{"compound": "rhombohedral HfTaC", "space_group": "R3m", "method": "RPBE", "mean atomic volume [Å³ per atom]": 15.4}
{"compound": "Si5GeN8", "space_group": "Pm", "system": "+1% biaxial strain in the (001) plane", "method": "PBE", "mean atomic volume [Å³ per atom]": 11.1}
{"compound": "orthorhombic MgZn2O3", "space_group": "Cmc2_1", "system": "uniaxial strain ε = +1.6% along [010]", "method": "rigid-ion Morse (force field)", "mean atomic volume [Å³ per atom]": 11.8}
{"compound": "Cr2Tl", "space_group": "I4/mmm", "system": "+3% biaxial strain in the (001) plane", "method": "PBE", "mean atomic volume [Å³ per atom]": 15.6}
{"compound": "monoclinic ordered Ge0.375Si0.625", "space_group": "Pm", "system": "uniaxial strain ε = -2.4% along [100]", "method": "PET-OMat-S (machine-learned potential)", "mean atomic volume [Å³ per atom]": 21.2}
{"compound": "hexagonal Ir2Cu3Al3", "space_group": "P-6m2", "system": "under an applied pressure of 4 GPa", "method": "PET-OMAD-S (machine-learned potential)", "mean atomic volume [Å³ per atom]": 14.0}
{"compound": "monoclinic PtCu5", "space_group": "C2/m", "method": "EAM (force field)", "mean atomic volume [Å³ per atom]": 11.7}
{"compound": "monoclinic LaAlO3", "space_group": "C2/m", "method": "MACE-MPA-0 (machine-learned potential)", "mean atomic volume [Å³ per atom]": 13.7, "measured": "LaAlO3 (Pm-3m): volume 11.11 Å³/atom (diffraction)"}
{"compound": "YFeB4", "space_group": "Pbam", "method": "PBE", "mean atomic volume [Å³ per atom]": 9.4}
{"compound": "hexagonal La2O2S", "system": "(11-20) plane strained biaxially by +1.2%", "method": "optB88-vdW", "mean atomic volume [Å³ per atom]": 20.3, "measured": "unstrained La2O2S (P-3m1): volume 19.70 Å³/atom (diffraction)"}
{"compound": "trigonal In2Al4AsPSb4", "space_group": "P3m1", "method": "PBE", "mean atomic volume [Å³ per atom]": 29.3}
{"compound": "cubic Cr3Si", "space_group": "Fm-3m", "method": "SevenNet-l3i5 (machine-learned potential)", "mean atomic volume [Å³ per atom]": 11.6, "measured": "Cr3Si (Pm-3n): volume 11.81 Å³/atom (diffraction)"}
{"compound": "NiAs-type IrSn", "space_group": "P6_3/mmc", "system": "uniaxial strain ε = +1.5% along [1-100]", "method": "PBE", "mean atomic volume [Å³ per atom]": 20.0, "measured": "unstrained IrSn (P63/mmc): volume 19.05 Å³/atom (diffraction)"}
{"compound": "Y2Sc3N5", "space_group": "C2/m", "method": "PET-OMAD-S (machine-learned potential)", "mean atomic volume [Å³ per atom]": 12.4}
{"compound": "tetragonal Ge2ZrSnO6", "space_group": "P4/mmm", "method": "AM05", "mean atomic volume [Å³ per atom]": 13.4}
{"compound": "monoclinic TaNbMo2Ir4Si4", "space_group": "Pm", "system": "(001) plane strained biaxially by -1.6%", "method": "PET-OMat-S (machine-learned potential)", "mean atomic volume [Å³ per atom]": 14.4}
{"compound": "tetragonal WN", "space_group": "I4/mmm", "system": "(001) plane strained biaxially by +1.2%", "method": "LDA", "mean atomic volume [Å³ per atom]": 11.5, "measured": "unstrained WN (P-6m2): volume 10.23 Å³/atom (diffraction)"}
{"compound": "CrW3C2N2", "space_group": "Fmm2", "method": "PBE", "mean atomic volume [Å³ per atom]": 9.8}
{"compound": "hexagonal SiSe2", "space_group": "P6_222", "method": "r2SCAN", "mean atomic volume [Å³ per atom]": 31.7, "measured": "SiSe2 (Ibam): volume 28.28 Å³/atom (diffraction)"}
{"compound": "tetragonal LuAgS2", "space_group": "I4_1/amd", "system": "(100) plane strained biaxially by -0.8%", "method": "PBEsol", "mean atomic volume [Å³ per atom]": 19.9}
{"compound": "HfNb3O8", "space_group": "Immm", "method": "SevenNet-l3i5 (machine-learned potential)", "mean atomic volume [Å³ per atom]": 12.4}
{"compound": "ZrMn6Al3As3", "space_group": "P-6m2", "system": "+3% biaxial strain in the (0001) plane", "method": "PBEsol", "mean atomic volume [Å³ per atom]": 14.4}
{"compound": "NaCuClI", "space_group": "R3m", "system": "at 2 GPa", "method": "PET-OMAD-S (machine-learned potential)", "mean atomic volume [Å³ per atom]": 23.7}
{"compound": "tetragonal ordered Cd0.2Mg0.8O", "space_group": "I-4m2", "system": "(001) plane strained biaxially by +0.8%", "method": "PET-OMat-S (machine-learned potential)", "mean atomic volume [Å³ per atom]": 13.2}